Calculated properties

orthorhombic iron monoaluminide (FeAl) [Imma, No. 74] / rMS-RPBEl / density of states within about 0.2 eV of the Fermi energy 0.708 states/eV per atom / Fermi velocity averaged over the Fermi surface 3.156 10⁵ m/s / spin polarization around the Fermi energy -55.07 % / maximum site-projected spin moment 2.170 Bohr magnetons [measured: FeAl (Pm-3m): ordered moment = 0 μB (for Fe)]
(010) orthorhombic Rh₆CuAl₅ surface [Cmmm, No. 65], 12.6 Å film / HSE06 hybrid DFT / density of states within about 0.2 eV of the Fermi energy 0.271 states/eV per atom
trigonal SrPtPdO₆ [P312, No. 149] / mBEEF / density of states within about 0.2 eV of the Fermi energy 1.053 states/eV per atom
RhPd₄Ni₄, film with its surfaces parallel to the (100) planes, about 8 Å thick (on the ordered crystal's own axes), with Pt for the outermost Ni / HSE06 hybrid DFT / density of states within about 0.2 eV of the Fermi energy 0.413 states/eV per atom / spin polarization around the Fermi energy -56.41 % / maximum site-projected spin moment 1.320 Bohr magnetons
(010) monoclinic La₆NO₅ surface [C2/m, No. 12], 10.9 Å film / BEEF-vdW / density of states within about 0.2 eV of the Fermi energy 0.724 states/eV per atom
orthorhombic PtNi₂ [Cmcm, No. 63] / optB88-vdW / density of states within about 0.2 eV of the Fermi energy 1.510 states/eV per atom / spin polarization around the Fermi energy -66.21 % / maximum site-projected spin moment 0.706 Bohr magnetons
NdRuAsO [P4/nmm] / mBEEF / density of states within about 0.2 eV of the Fermi energy 0.450 states/eV per atom / spin polarization around the Fermi energy 49.42 % / maximum site-projected spin moment 2.779 Bohr magnetons
HfZr2 [P6/mmm], (10-10) surface, 8.6 Å film / LDA (VWN) / density of states within about 0.2 eV of the Fermi energy 1.439 states/eV per atom
orthorhombic TaRu₃Co₂Al₄ [Amm2, No. 38] / r2SCAN meta-GGA / density of states within about 0.2 eV of the Fermi energy 0.289 states/eV per atom / spin polarization around the Fermi energy -9.98 % / Voigt–Reuss–Hill shear modulus 124.4 GPa / VRH-averaged elastic modulus E 312.6 GPa / Poisson's ratio (Hill) 0.256 / polycrystalline longitudinal sound velocity 6.512 km/s
(100) tetragonal MgIrZn₂ surface [I4/mmm, No. 139], 5.7 Å film / r2SCAN meta-GGA (remark: doubtful) / density of states within about 0.2 eV of the Fermi energy 0.416 states/eV per atom
AgZnGa [I4mm], (100) surface, 12.1 Å film / HSE06 hybrid DFT (remark: doubtful) / density of states within about 0.2 eV of the Fermi energy 0.204 states/eV per atom
(001) orthorhombic Hf₂CuSi₄ surface [Cmcm, No. 63], 9.1 Å film / HSE06 hybrid DFT / density of states within about 0.2 eV of the Fermi energy 0.345 states/eV per atom
YCuZn [P-62m], (10-10) surface, 6.1 Å film / r2SCAN meta-GGA / density of states within about 0.2 eV of the Fermi energy 0.891 states/eV per atom
(11-20) trigonal Sr₆Rh₂Ag surface [P-31m, No. 162], 3.7 Å film / r2SCAN meta-GGA / density of states within about 0.2 eV of the Fermi energy 0.764 states/eV per atom
ZrTi3C2S2 [P3m1] / DFT (PBEsol) / density of states within about 0.2 eV of the Fermi energy 0.241 states/eV per atom / Voigt–Reuss–Hill shear modulus 139.3 GPa / VRH-averaged elastic modulus E 335.8 GPa / C11 344.0 GPa / C12 96.29 GPa / C13 115.8 GPa
Ca2LaGa6 [P6/mmm], (10-10) surface, 12.7 Å film / WC / density of states within about 0.2 eV of the Fermi energy 0.798 states/eV per atom